PtNi (#166) | DFT (LDA) | density of electronic states g(E) within roughly 0.2 eV on either side of the Fermi level 1.586 states/eV per atom | average band velocity magnitude at E_F 3.248 10⁵ m/s | electron spin polarization in an energy window around E_F -53.50 % | maximum atom-resolved spin moment 0.694 Bohr magnetons [measured: Ni0.5Pt0.5 (alloy, Fm-3m): ordered moment 0.28 μB (for Ni, magnetic diffuse neutron scattering)]
CsCl-type LaAg (Pm-3m) | AM05 | density of electronic states g(E) within roughly 0.2 eV on either side of the Fermi level 1.066 states/eV per atom | average band velocity magnitude at E_F 4.506 10⁵ m/s
LuLaTe6, sheet, -0.75% biaxial strain in its plane | DFT (PBEsol) (remark: doubtful) | density of electronic states g(E) within roughly 0.2 eV on either side of the Fermi level 0.244 states/eV per atom
PtPdSi2 (#31), biaxial ε_∥ = -2%, (001) plane | DFT (LDA) | density of electronic states g(E) within roughly 0.2 eV on either side of the Fermi level 0.242 states/eV per atom | E_strain 10.28 meV/atom | mean in-plane normal stress in the tension-positive convention -5.746 GPa
β′-MgAg | r2SCAN+rVV10 | density of electronic states g(E) within roughly 0.2 eV on either side of the Fermi level 0.266 states/eV per atom | average band velocity magnitude at E_F 13.29 10⁵ m/s | modulus of rigidity (Hill average) 33.81 GPa | Young's modulus E in the Hill approximation 88.05 GPa | elastic constant C11 94.47 GPa | elastic constant C12 63.98 GPa [measured: C11 85.35 GPa (beta', single crystal, 200 K), C12 56 GPa (B2, single crystal, 298 K)]
ordered CrP0.5As0.5 (#31), ε_[010] = +2%, uniaxial | TPSS | density of electronic states g(E) within roughly 0.2 eV on either side of the Fermi level 0.832 states/eV per atom | electron spin polarization in an energy window around E_F 39.57 % | maximum atom-resolved spin moment 1.082 Bohr magnetons
HfZr2SiN2 (#38) | DFT (PBE) | density of electronic states g(E) within roughly 0.2 eV on either side of the Fermi level 0.522 states/eV per atom
PdCuAl2 (P-3m1), on the lattice of AuCuAl2 | DFT (PBE) | density of electronic states g(E) within roughly 0.2 eV on either side of the Fermi level 0.491 states/eV per atom | average band velocity magnitude at E_F 7.934 10⁵ m/s
NbW2S6, ultrathin sheet, uniaxially strained by +2.4% along a shortest lattice vector | DFT (PBE) | density of electronic states g(E) within roughly 0.2 eV on either side of the Fermi level 0.309 states/eV per atom | E_strain 6.455 meV/atom | in-plane uniaxial stress (+ tensile, − compressive) 2.776 N/m
GaPb (#12) | DFT (PBEsol) | density of electronic states g(E) within roughly 0.2 eV on either side of the Fermi level 0.415 states/eV per atom | average band velocity magnitude at E_F 11.20 10⁵ m/s
V2Re3CoGa2 (#160) | DFT (PBEsol) | density of electronic states g(E) within roughly 0.2 eV on either side of the Fermi level 0.632 states/eV per atom
NiTe, sheet | DFT (r2SCAN) | density of electronic states g(E) within roughly 0.2 eV on either side of the Fermi level 0.830 states/eV per atom
ScVAlAs (#6), [100]–[010] shear strain: +1.12% | DFT (PBEsol) | density of electronic states g(E) within roughly 0.2 eV on either side of the Fermi level 0.486 states/eV per atom | E_strain 0.374 meV/atom | τ_shear 0.657 GPa
NbWCo4 (#216), [110] axis strained by -2.25%, remaining dimensions unchanged | DFT (PBEsol) | density of electronic states g(E) within roughly 0.2 eV on either side of the Fermi level 1.653 states/eV per atom | maximum atom-resolved spin moment 0.017 Bohr magnetons | axial stress under uniaxial loading (tensile positive) -11.52 GPa | electron spin polarization in an energy window around E_F -4.80 %
AlB2-type yttrium diboride, [1-100] axis strained by +1.5%, remaining dimensions unchanged | DFT (PBEsol) | density of electronic states g(E) within roughly 0.2 eV on either side of the Fermi level 0.320 states/eV per atom | average band velocity magnitude at E_F 6.117 10⁵ m/s | E_strain 2.835 meV/atom | axial stress under uniaxial loading (tensile positive) 5.535 GPa
WMn2Al (Fm-3m) | DFT (r2SCAN) | density of electronic states g(E) within roughly 0.2 eV on either side of the Fermi level 0.838 states/eV per atom | average band velocity magnitude at E_F 2.440 10⁵ m/s | electron spin polarization in an energy window around E_F -2.85 % | maximum atom-resolved spin moment 2.789 Bohr magnetons
Ni3Cu3Sn2 (#166), at 2.5 gigapascals | DFT (PBEsol) | density of electronic states g(E) within roughly 0.2 eV on either side of the Fermi level 0.406 states/eV per atom
C54 titanium disilicide (#70), +2.25% biaxial strain in (001), no Poisson relaxation | WC | density of electronic states g(E) within roughly 0.2 eV on either side of the Fermi level 0.370 states/eV per atom | E_strain 14.72 meV/atom | mean in-plane normal stress in the tension-positive convention 6.989 GPa
copper antimony ditelluride (#160) | DFT (LDA) | density of electronic states g(E) within roughly 0.2 eV on either side of the Fermi level 0.443 states/eV per atom
Sn2FeNbO6 (P4/mmm) | DFT (PBE) | density of electronic states g(E) within roughly 0.2 eV on either side of the Fermi level 0.337 states/eV per atom | electron spin polarization in an energy window around E_F -52.97 % | maximum atom-resolved spin moment 2.714 Bohr magnetons
Fe3Co2Mn (P4/mmm), -1% biaxial strain in the (001) plane | DFT (PBE) | density of electronic states g(E) within roughly 0.2 eV on either side of the Fermi level 0.899 states/eV per atom | electron spin polarization in an energy window around E_F 8.55 % | maximum atom-resolved spin moment 2.750 Bohr magnetons | E_strain 1.824 meV/atom | mean in-plane normal stress in the tension-positive convention -2.278 GPa
Ag (Im-3m) | DFT (r2SCAN) | density of electronic states g(E) within roughly 0.2 eV on either side of the Fermi level 0.272 states/eV per atom | average band velocity magnitude at E_F 14.38 10⁵ m/s | elastic constant C11 94.87 GPa | elastic constant C12 104.1 GPa | elastic constant C44 55.44 GPa
ZrNiSi2 (#123), at the lattice parameters of TiNiSi2 | DFT (PBE) | density of electronic states g(E) within roughly 0.2 eV on either side of the Fermi level 0.400 states/eV per atom | maximum atom-resolved spin moment 0.000 Bohr magnetons
NbReS2Se2 (#187) | r2SCAN+rVV10 | density of electronic states g(E) within roughly 0.2 eV on either side of the Fermi level 0.693 states/eV per atom
Heusler MnCo2Si (#225) | DFT (PBEsol) | density of electronic states g(E) within roughly 0.2 eV on either side of the Fermi level 0.300 states/eV per atom | average band velocity magnitude at E_F 5.208 10⁵ m/s | electron spin polarization in an energy window around E_F 97.05 % | maximum atom-resolved spin moment 2.935 Bohr magnetons | direction-averaged Drude plasma frequency 4.672 eV | ρ_0λ averaged over transport directions 12.74 10⁻¹⁶ Ω m² [measured: ordered moment 3.57 μB (Heusler, for Mn)]
NiHgO4 (#38) | rev-vdW-DF2 | density of electronic states g(E) within roughly 0.2 eV on either side of the Fermi level 0.507 states/eV per atom | electron spin polarization in an energy window around E_F -16.71 % | maximum atom-resolved spin moment 0.168 Bohr magnetons
Ru5Cu2Al3 (#10), at 20 gigapascals | rSCAN | density of electronic states g(E) within roughly 0.2 eV on either side of the Fermi level 0.887 states/eV per atom
ordered Ta0.5Nb0.5B (#38) | DFT (PBEsol) | density of electronic states g(E) within roughly 0.2 eV on either side of the Fermi level 0.221 states/eV per atom | average band velocity magnitude at E_F 6.093 10⁵ m/s
fcc ruthenium metal | DFT (PBE) | density of electronic states g(E) within roughly 0.2 eV on either side of the Fermi level 1.122 states/eV per atom | average band velocity magnitude at E_F 6.610 10⁵ m/s
TiTa2NbC4 (#12) | LDA (VWN) | density of electronic states g(E) within roughly 0.2 eV on either side of the Fermi level 0.333 states/eV per atom
YFe3GaBi (#187), at the lattice parameters of YRu3GaBi | DFT (PBEsol) | density of electronic states g(E) within roughly 0.2 eV on either side of the Fermi level 0.798 states/eV per atom | maximum atom-resolved spin moment 2.330 Bohr magnetons
rock-salt SnSb (Fm-3m), +1% uniaxial strain along [001] | DFT (r2SCAN) | density of electronic states g(E) within roughly 0.2 eV on either side of the Fermi level 0.395 states/eV per atom | average band velocity magnitude at E_F 14.28 10⁵ m/s | E_strain 0.988 meV/atom | axial stress under uniaxial loading (tensile positive) 1.182 GPa